{"formula": "Sn6SiO8", "sg": "F-43m", "case": "at 2.5 GPa", "xc": "PBEsol", "lowest Γ-point phonon frequency excluding acoustic modes (imaginary reported as negative) [cm^-1]": -52.51}
{"formula": "PtPdNi₂Si₂", "sg": "P4mm", "xc": "HSE06", "lowest Γ-point phonon frequency excluding acoustic modes (imaginary reported as negative) [cm^-1]": 110.5}
{"formula": "Al₃PAs₂", "sg": "P3m1", "xc": "r2SCAN", "lowest Γ-point phonon frequency excluding acoustic modes (imaginary reported as negative) [cm^-1]": 73.29, "mean κ_lat (T = 300 K) [W m⁻¹ K⁻¹]": 60.56, "κ_lat ⊥ c at 300 K [W m⁻¹ K⁻¹]": 67.47, "c-axis κ_lat at 300 K [W m⁻¹ K⁻¹]": 46.75, "direction-averaged lattice contribution to the thermal conductivity at 300 K with every element isotopically pure [W m⁻¹ K⁻¹]": 60.56}
{"formula": "Tl2Ga2AlAs5", "sg": "R3m", "case": "on the lattice of Tl2Ga2AlSb5", "xc": "PBEsol", "lowest Γ-point phonon frequency excluding acoustic modes (imaginary reported as negative) [cm^-1]": 26.15}
{"formula": "IrRh₂Pt", "sg": "I4̄m2", "xc": "r2SCAN", "lowest Γ-point phonon frequency excluding acoustic modes (imaginary reported as negative) [cm^-1]": 143.2}
{"formula": "CsK4CuO2Se", "sg": "P4/mmm", "xc": "PBEsol", "lowest Γ-point phonon frequency excluding acoustic modes (imaginary reported as negative) [cm^-1]": 50.75}
{"formula": "1T-tin disulfide", "case": "applied [0001]–[112̄0] shear of +0.75%", "xc": "rVV10", "lowest Γ-point phonon frequency excluding acoustic modes (imaginary reported as negative) [cm^-1]": 182.1}
{"formula": "wolframite-type MgWO4", "sg": "P2/c", "case": "+1.12% shear strain between [100] and [010]", "xc": "PBEsol", "lowest Γ-point phonon frequency excluding acoustic modes (imaginary reported as negative) [cm^-1]": 97.22, "one-third of the trace of the high-frequency dielectric tensor": 4.415, "n_avg (long-wavelength limit, mean over directions)": 2.101, "experiment": "unstrained MgWO4 (P2/c): refractive index = 2.0478 (at 633 nm, middle principal value, prism coupler)"}
{"formula": "ditungsten nitride (W₂N)", "sg": "P6₃/mmc", "case": "-0.8% equibiaxial strain in (0001)", "xc": "r2SCAN", "lowest Γ-point phonon frequency excluding acoustic modes (imaginary reported as negative) [cm^-1]": 48.05}
{"formula": "ScInAl₂N₄", "sg": "P4̄m2", "case": "P = 10 GPa", "xc": "PET-OMat-S+D3(BJ) (machine-learned potential)", "lowest Γ-point phonon frequency excluding acoustic modes (imaginary reported as negative) [cm^-1]": 108.6, "mean κ_lat (T = 300 K) [W m⁻¹ K⁻¹]": 60.93, "κ_lat ⊥ c at 300 K [W m⁻¹ K⁻¹]": 81.25, "c-axis κ_lat at 300 K [W m⁻¹ K⁻¹]": 20.30, "direction-averaged lattice contribution to the thermal conductivity at 300 K with every element isotopically pure [W m⁻¹ K⁻¹]": 61.15}
{"formula": "ZnSnBi2", "sg": "I-42d", "case": "-1.5% uniaxial strain along [001]", "xc": "r2SCAN", "lowest Γ-point phonon frequency excluding acoustic modes (imaginary reported as negative) [cm^-1]": 29.63}
{"formula": "SrCdBiF", "sg": "P4/nmm", "case": "+2% uniaxial strain along [110]", "xc": "HSE06", "lowest Γ-point phonon frequency excluding acoustic modes (imaginary reported as negative) [cm^-1]": 45.82}
{"formula": "Ba₄ZnCd", "sg": "Cmmm", "case": "-4.5% biaxial strain parallel to (001), zero out-of-plane strain", "xc": "HSE06", "lowest Γ-point phonon frequency excluding acoustic modes (imaginary reported as negative) [cm^-1]": 31.43}
{"formula": "ScRh₃", "sg": "Pm3̄m", "xc": "rVV10", "lowest Γ-point phonon frequency excluding acoustic modes (imaginary reported as negative) [cm^-1]": 147.3}
{"formula": "HfZrV10", "sg": "C2/m", "case": "+1.6% biaxial strain in the (001) plane", "xc": "MACE-MPA-0 (machine-learned potential)", "lowest Γ-point phonon frequency excluding acoustic modes (imaginary reported as negative) [cm^-1]": 75.92}
{"formula": "Mo₆GaSb", "sg": "Pm3̄", "xc": "PBEsol", "lowest Γ-point phonon frequency excluding acoustic modes (imaginary reported as negative) [cm^-1]": 126.0, "electron-phonon mass enhancement parameter λ": 0.404, "electronic mean free path ℓ at 300 K [nm]": 6.580}